Within DD-PBE0, SOBr<sub>2</sub> (P2<sub>1</sub>/c, No. 14) (at p = 1 GPa) is found to have a calculated band gap of 3.85 eV. SrLa<sub>2</sub>Te<sub>2</sub>F<sub>4</sub> (I4/mmm, No. 139) (uniaxial strain ε = +1% along [001]) was studied in HSE12s, where its calculated band gap equals 1.31 eV. NiIrGe<sub>2</sub> (P2<sub>1</sub>/c, No. 14) (-1.5% (001) biaxial strain) was studied in r2SCAN meta-GGA, where its calculated band gap equals 0.00 eV. Within HSE06 hybrid DFT, Na2PtS2 (Immm) (+1.6% uniaxial strain along [010]) is found to have a calculated band gap of 1.82 eV. Within DFT (PBEsol), AlGaNb<sub>2</sub>O<sub>8</sub> (Cm, No. 8) (uniaxial strain ε = -0.5% along [001]) is found to have a calculated band gap of 3.49 eV. KRhAu<sub>3</sub>C<sub>6</sub>N<sub>6</sub> (P312, No. 149) was studied in vdW-DF2, where its calculated band gap equals 0.00 eV. 1T-platinum disulfide (+1% (10-10) biaxial strain) was studied in DSH, where its calculated band gap equals 1.23 eV. Measurements on unstrained PtS2 (P-3m1) find a band gap of 0.7 eV (powder, quoted from Hulliger). Within GW (G0W0 from r2SCAN), Mo3Se4Te2 (P3m1) (at 3 GPa) is found to have a calculated band gap of 1.03 eV. Pd3Al (Cmmm) was studied in HSE03, where its calculated band gap equals 0.00 eV. Fe<sub>4</sub>PtMn<sub>4</sub> (I4/mmm, No. 139) was studied in DFT (PBEsol), where its calculated band gap equals 0.00 eV. Within HSE06 hybrid DFT, Mg<sub>2</sub>CoZn<sub>3</sub> (R-3m, No. 166) (+2.4% shear deformation between [11-20] and [1-100]) is found to have a calculated band gap of 0.00 eV. Cd3In2Al (Cmmm) was studied in HSE06 hybrid DFT, where its calculated band gap equals 0.00 eV. Ir<sub>7</sub>Pd<sub>2</sub> (P-31m, No. 162) was studied in HSE06 hybrid DFT, where its calculated band gap equals 0.00 eV. PdCuZn<sub>4</sub> (C2/m, No. 12) was studied in HSE06 hybrid DFT, where its calculated band gap equals 0.00 eV. C<sub>8</sub>H<sub>6</sub>N<sub>2</sub>O<sub>2</sub>S<sub>4</sub> (P-1, No. 2) was studied in PBEsol+D3(BJ), where its calculated band gap equals 1.10 eV. Within HSE06 hybrid DFT, Ba2AgAu4Sb3 (P-4m2) (+2.25% uniaxial strain along [110]) is found to have a calculated band gap of 0.00 eV.